Simulation summary

r2SCAN meta-GGA gives alpha-Sr2VO4 [No. 139] (+1.5% biaxial strain in the (110) plane, other dimensions held) an electronic DOS in a window of about ±0.2 eV centered on the Fermi energy of 0.291 states/eV per atom, a degree of spin polarisation around EF of 98.60 %, a highest spin moment of any atom of 1.007 μB, an E_strained − E_unstrained of 5.589 meV atom⁻¹ and a half-trace of the in-plane stress tensor (compression negative) of 4.660 GPa. DFT (PBE) gives alpha-tungsten disilicide (-2.4% biaxial strain in the (001) plane) an electronic DOS in a window of about ±0.2 eV centered on the Fermi energy of 0.109 states/eV per atom, an E_strained − E_unstrained of 26.33 meV atom⁻¹ and a half-trace of the in-plane stress tensor (compression negative) of -13.29 GPa. RPBE gives rock-salt NaBr [Fm-3m] (at 3 GPa) a calculated Eg (direct) of 4.514 eV. Measurements on NaBr (NaCl structure, Fm-3m) at ambient pressure find a band gap of 7.5 eV (approximate value). r²SCAN+rVV10 gives hexagonal PbZnTe2 [No. 186] a volume per atom of 32.6 Å3/atom. DFT (PBE) gives orthorhombic MnCoPtNi [No. 47] (+4.5% biaxial strain in the (001) plane) an a-axis length of 3.847 Å, a unit cell dimension b of 3.861 Å, a cell length c of 3.567 Å, a ρ of 11.52 g/cm3, a mean nearest-neighbour distance of 2.623 Å and a minimum first-shell distance around Ni of 2.623 Å. PET-OMat-S (machine-learned potential) predicts that monoclinic BiVSe4 [No. 11] (started as P21) has a Hill-averaged shear modulus GH of 3.32 GPa, a VRH-averaged elastic modulus E of 8.26 GPa, a relative energy E_rel (reference: Cmcm structure) of -32.72 meV atom⁻¹, a Voigt-Reuss-Hill Poisson ratio ν_VRH of 0.246, a polycrystalline longitudinal sound velocity of 1.522 km/s and a transverse acoustic velocity vT in polycrystalline form of 0.883 km/s. PET-OMAD-S (machine-learned potential) predicts that rhombohedral InAlN2 [No. 160] has an incompressibility of 159 GPa. DFT-LDA predicts that tetragonal Sr2TiSnO6 [No. 123] has a calculated energy band gap of 2.95 eV. SevenNet-0 (machine-learned potential) predicts that orthorhombic Pt2NiAg2Cu7 [No. 47] has a Hill-averaged shear modulus GH of 41.27 GPa, a VRH-averaged elastic modulus E of 113.1 GPa, a Voigt-Reuss-Hill Poisson ratio ν_VRH of 0.370, a polycrystalline longitudinal sound velocity of 4.166 km/s, a transverse acoustic velocity vT in polycrystalline form of 1.893 km/s and a Debye temperature derived from elastic moduli of 268.0 K. DFT (PBEsol) predicts that CaCH2O3Cl [C2/m] (+1% biaxial strain in the (001) plane) has a volume per atom of 11.7 Å3/atom. Experimentally, unstrained CaCH2O3Cl (C2/m) has a volume of 11.88 Å³/atom (diffraction). DFT (PBE) predicts that orthorhombic SnGe [No. 25] (-2% uniaxial strain along [010]) (remark: doubtful) has an electronic DOS in a window of about ±0.2 eV centered on the Fermi energy of 0.097 states/eV per atom. PET-OMat-S (machine-learned potential) gives ZrSi2O6 [C2] a volume per atom of 16.4 Å3/atom. DFT (PBE) gives orthorhombic Tm2Ni3Si4 [No. 64] an a-axis length of 5.319 Å, a unit cell dimension b of 14.11 Å and a cell length c of 7.030 Å. WC predicts that trigonal Mo5TiN6 [No. 164] has a calculated energy band gap of 0.00 eV. DFT (PBE) gives tetragonal SrBaH4 [No. 123] a volume per atom of 19.0 Å3/atom. PET-MAD-S 1.6 (machine-learned potential) gives Ga4InAs2Sb3 [R3m] (remark: without LO-TO splitting) a highest phonon wavenumber at q = 0 (without LO–TO splitting) of 254 cm⁻¹. DFT (PBEsol) predicts that orthorhombic HfSnO4 [No. 65] (+0.5% biaxial strain in the (001) plane) has an E_strained − E_unstrained of 0.572 meV atom⁻¹ and a half-trace of the in-plane stress tensor (compression negative) of 1.705 GPa. DFT (PBE) gives cubic SmO [No. 225] (at 3 GPa) a volume per atom of 15.5 Å3/atom. Experiment gives SmO (Fm-3m) at ambient pressure a volume of 15.52 Å³/atom (diffraction). DFT (PBE) gives rhombohedral Bi2RuFeO6 [No. 146] (-1.5% biaxial strain in the (0001) plane) an a-axis length of 5.580 Å, a cell length c of 14.18 Å, a ρ of 8.743 g/cm3, a mean nearest-neighbour distance of 2.078 Å, a minimum first-shell distance around Fe of 1.976 Å and a longest Fe–neighbour distance in the first coordination sphere of 2.174 Å. DFT (PBE) gives Co3PtGeSi3 [R3] (-2.4% biaxial strain in the (0001) plane) a strain component in the direction normal to (0001) of 2.368 %. r²SCANh gives rhombohedral CrGeTe3 (CGT) [No. 148] a calculated energy band gap of 0.79 eV. As measured, it has a band gap of 0.6 eV (indirect, approximate). r2SCAN meta-GGA gives BaPbSn2O6 [P4/mmm] a volume per atom of 13.9 Å3/atom. DFT (PBEsol) predicts that CoAl [P213] (+1.2% shear strain between [110] and [001]) has a mean nearest-neighbour distance of 2.360 Å, a minimum first-shell distance around Al of 2.353 Å and a longest Al–neighbour distance in the first coordination sphere of 2.830 Å. DFT (PBEsol) gives chalcopyrite ZnSnP2 [I-42d] (remark: doubtful) an orientationally averaged electronic relative permittivity εr,∞ of 12.48 and a long-wavelength refractive index n∞ averaged over polarisation directions of 3.533. In the lab, it shows an electronic permittivity of 8.08 (chalcopyrite, 300 K). DFT (PBE) gives tetragonal Tl2LiBiCl6 [No. 123] a calculated energy band gap of 1.61 eV. DFT (PBEsol) gives tetragonal Co2HfGa2 [No. 139] (+2% uniaxial strain along [001]) a volume per atom of 14.2 Å3/atom. HSE06@PBE gives Zr3Ge2SiN8 [Pm] a calculated Eg (direct) of 3.254 eV. LAK gives trigonal Hg2SSe [No. 156] (-2.4% biaxial strain in the (0001) plane) an E_strained − E_unstrained of 8.627 meV atom⁻¹ and a half-trace of the in-plane stress tensor (compression negative) of -1.901 GPa. MACE-MPA-0 (machine-learned potential) predicts that trigonal Cu2MgSiS4 [No. 164] has a volume per atom of 19.7 Å3/atom. When Cu2MgSiS4 (Pmn21) is measured, the volume is 18.83 Å³/atom (293 K, diffraction). DFT (PBE) predicts that cubic Sr2ZrFeO6 [No. 225] (-1.6% uniaxial strain along [110]) has an electronic DOS in a window of about ±0.2 eV centered on the Fermi energy of 0.360 states/eV per atom, a degree of spin polarisation around EF of -99.99 %, a highest spin moment of any atom of 1.599 μB, an E_strained − E_unstrained of 2.324 meV atom⁻¹ and a uniaxial stress (tension positive) of -3.690 GPa. MACE-MPA-0 (machine-learned potential) gives rutile-type vanadium(II) fluoride (-0.5% biaxial strain in the (001) plane) a lowest optical-branch frequency at the BZ center (negative for an imaginary mode) of 61.67 cm⁻¹. PET-OMat-S (machine-learned potential) gives monoclinic Hf2CN [No. 8] a total-energy difference E − E(ordered C2/m) of -5.412 meV atom⁻¹.